Computed values

DFT-PBEsol gives ScO2 (scandium dioxide) [C2/m] (uniaxial [100] strain of -1.5%) a V/N of 10.3 Å³ per atom.

When LaInO3 (Pnma) is measured, the volume is 13.97 Å³/atom (295 K, diffraction). DFT (r2SCAN) gives orthorhombic lanthanum indate [Pnma] a V/N of 14.1 Å³ per atom.

MS0 gives CN [Pnnm] a V/N of 6.1 Å³ per atom.

PET-MAD-S 1.6 (machine-learned potential) predicts that Rb2Al2SiGe [Amm2] has a V/N of 30.4 Å³ per atom.

DFT (r2SCAN) predicts that SiGe [Amm2] has a V/N of 21.4 Å³ per atom.

hybrid DFT (HSE06) gives TiNiCuAl [F-43m] (at 8 GPa) a V/N of 12.4 Å³ per atom.

optB88-vdW predicts that InGaAt6 [C2] has a V/N of 43.3 Å³ per atom.

MS0 gives TiWMo2Si8 [P4/mmm] a V/N of 13.5 Å³ per atom.